Within r²SCAN, Ta₃Rh in Cmcm is found to have an energy of formation of -0.2 eV per atom.
Within r²SCAN, Ni₂PtSi in Pmc2₁ (in the unit cell of Ni₂GeSi) (remark: doubtful: the average over energy may be far from the value at the Fermi level itself, and can even change the other way) is found to have a density of states within about 0.2 eV of the Fermi level of 0.376 states/eV per atom.
Within r²SCAN+D3(BJ), TaW₂S₆ in Cm (uniaxial strain ε = -1.6% along [010]) is found to have a longest distance from Ta to its first shell of neighbours of 2.470 Å and a mean transverse strain of 0.297 %.
Within r²SCAN+SOC, Hf₂NbMn₃ in R-3m is found to have a net moment of 0.7 μB per atom.
Within HSE06, PuGe₃ in Pm-3m (remark: not the ground state) is found to have a net moment of 1.3 μB per atom.
B20 MnSi (at 5 GPa) was studied in v2-sregTM, where its density of states within about 0.2 eV of the Fermi level equals 0.462 states/eV per atom, its spin polarisation near the Fermi level equals -74.13 % and its largest spin moment on one atom equals 1.054 μB. Measurements on MnSi (cubic B20, P213) at ambient pressure find an ordered moment of 0.4 μB (for Mn, 0 K).
Mn2Ga5 in P4/mbm (-4.5% biaxial strain in the (001) plane) was studied in PET-OMat-S (machine-learned potential), where its energy relative to the unstrained cell equals 55.60 meV/atom and its mean in-plane stress, positive in tension equals -14.51 GPa.
Within HSE03, Co₂Ag₃Ir₃ in Amm2 is found to have a net moment of 0.9 μB per atom.
Within PBEsol, Ba₃CaRh₂O₈ in P-3m1 is found to have an energy of formation of -1.8 eV per atom.
Within DD-r²SCANH, CsZnInCl₆ in P312 is found to have a theoretical band gap of 7.1 eV.
Co₄Cu₃Ni in Immm was studied in PBEsol, where its theoretical band gap equals 0.0 eV.
CdMnSSe in Pmm2 (spins ferromagnetic) was studied in HSE06, where its theoretical band gap equals 1.6 eV.
Y₂Zr₂O₇ pyrochlore (uniaxially strained by +3.6% along [001], zero transverse strain) was studied in HSE06, where its mean distance to the nearest neighbour equals 2.147 Å, its shortest distance from Y to its first shell of neighbours equals 2.294 Å and its longest distance from Y to its first shell of neighbours equals 2.545 Å.
Cd₂Mg₆S₅Te₃ in P3m1 (under biaxial strain of +0.5% in the (0001) plane) was studied in PBEsol, where its volume equals 27 Å³ per atom.
LiPt₄PdSb in P4/mmm was studied in optB86b-vdW, where its density of states within about 0.2 eV of the Fermi level equals 0.621 states/eV per atom.
Within MACE-MPA-0 (machine-learned potential), Zn₂InSb₂ in P-3m1 (remark: without LO-TO splitting) is found to have a top optical phonon of 140 cm⁻¹.
Within HSE06@PBE, IrTe₆Br₃ in R-3c (uniaxial strain ε = +1.5% along [0001]) is found to have a theoretical smallest direct gap of 1.698 eV.
CrGaB₂O₆ in R-3 (uniaxially strained by +2.25% along [0001], zero transverse strain) was studied in HSE06, where its theoretical band gap equals 5.0 eV.
CuAg5As2S8 in C2 (at 2 GPa) was studied in r²SCANh, where its theoretical smallest direct gap equals 1.474 eV.
Within rev-vdW-DF2, Zr₃S₃Se₂Te in P3m1 is found to have a density of states within about 0.2 eV of the Fermi level of 0.217 states/eV per atom.
NbNiGe in Pnma (under biaxial strain of +2% in the (001) plane) was studied in PBEsol, where its density of states within about 0.4 eV of the Fermi level equals 0.612 states/eV per atom, its energy relative to the unstrained cell equals 11.06 meV/atom and its mean in-plane stress, positive in tension equals 6.335 GPa.
NbCo₃Zn₂ in P4/mmm was studied in r²SCAN, where its energy of formation equals 0.0 eV per atom.
InGaAl₂Sb₄ in P222 was studied in PBEsol, where its energy of formation equals 0.0 eV per atom.
MoIr3 in P63/mmc was studied in r²SCAN-L, where its volume equals 15 Å³ per atom. In the lab, MoIr3 (P63/mmc) shows a volume of 14.29 Å³/atom (diffraction).